Simulation summary

| Compound | Space group | experiment | Theory | Result |
|---|---|---|---|---|
| Gd₃CuO₆ | Cmmm | - | HSE06, on the structure from r2SCAN+U | electronic contribution to the dielectric constant 4.62 |
| SrGa₂B₂O₇ | Cmcm | - | r2SCANh | electronic contribution to the dielectric constant 2.91; lowest Γ-point optical vibrational wavenumber 66 cm⁻¹; highest phonon frequency at Γ with the non-analytical term correction 1469 cm⁻¹ |
| Pb₂TmSbO₆ | C2/c | - | r2SCANh | electronic contribution to the dielectric constant 4.92; lowest Γ-point optical vibrational wavenumber 47 cm⁻¹; highest phonon frequency at Γ with the non-analytical term correction 762 cm⁻¹ |
| RbLaO₂ | R3̄m | - | r2SCANh | electronic contribution to the dielectric constant 3.41; lowest Γ-point optical vibrational wavenumber 63 cm⁻¹; highest phonon frequency at Γ with the non-analytical term correction 482 cm⁻¹ |
| Na₃GaS₃ | P2₁/c | - | r²SCAN | electronic contribution to the dielectric constant 3.67; lowest Γ-point optical vibrational wavenumber 53 cm⁻¹; highest phonon frequency at Γ with the non-analytical term correction 412 cm⁻¹; average frequency ω_avg of the polar lattice vibrations 107 cm⁻¹ |
| K₂SeS₂ | Cmc2₁ | - | r²SCAN | electronic contribution to the dielectric constant 4.57 |
| chalcopyrite InGaP2 | I-42d | - | HSE06+D3 | electronic contribution to the dielectric constant 8.89; lowest Γ-point optical vibrational wavenumber 81 cm⁻¹; highest phonon frequency at Γ with the non-analytical term correction 408 cm⁻¹ |
| B1 BaO | - | electronic permittivity = 4 (298 K) | r2SCANh | electronic contribution to the dielectric constant 3.71; lowest Γ-point optical vibrational wavenumber 110 cm⁻¹; highest phonon frequency at Γ with the non-analytical term correction 412 cm⁻¹ |
| Al₉Si₂O₁₆(BO₃) | Cm | - | r2SCAN0 | electronic contribution to the dielectric constant 2.56; lowest Γ-point optical vibrational wavenumber 146 cm⁻¹; highest phonon frequency at Γ with the non-analytical term correction 1432 cm⁻¹ |
| Cd2GeO4 | Pnma | - | HSE | electronic contribution to the dielectric constant 3.13; lowest Γ-point optical vibrational wavenumber 42 cm⁻¹; highest phonon frequency at Γ with the non-analytical term correction 808 cm⁻¹ |
| SrFeSbO₅ | Pbam | - | HSE06, on the structure from r2SCAN+U | electronic contribution to the dielectric constant 3.84 |
| n = 2 Ruddlesden–Popper Sr₃Ti₂O₇ | - | electronic permittivity = 4.7 (powder, infrared reflectivity fit) | r²SCAN | electronic contribution to the dielectric constant 4.90; lowest Γ-point optical vibrational wavenumber 85 cm⁻¹; highest phonon frequency at Γ with the non-analytical term correction 743 cm⁻¹; lowest polar transverse optical phonon frequency ωTO 93 cm⁻¹; birefringence in the static limit 8.21 |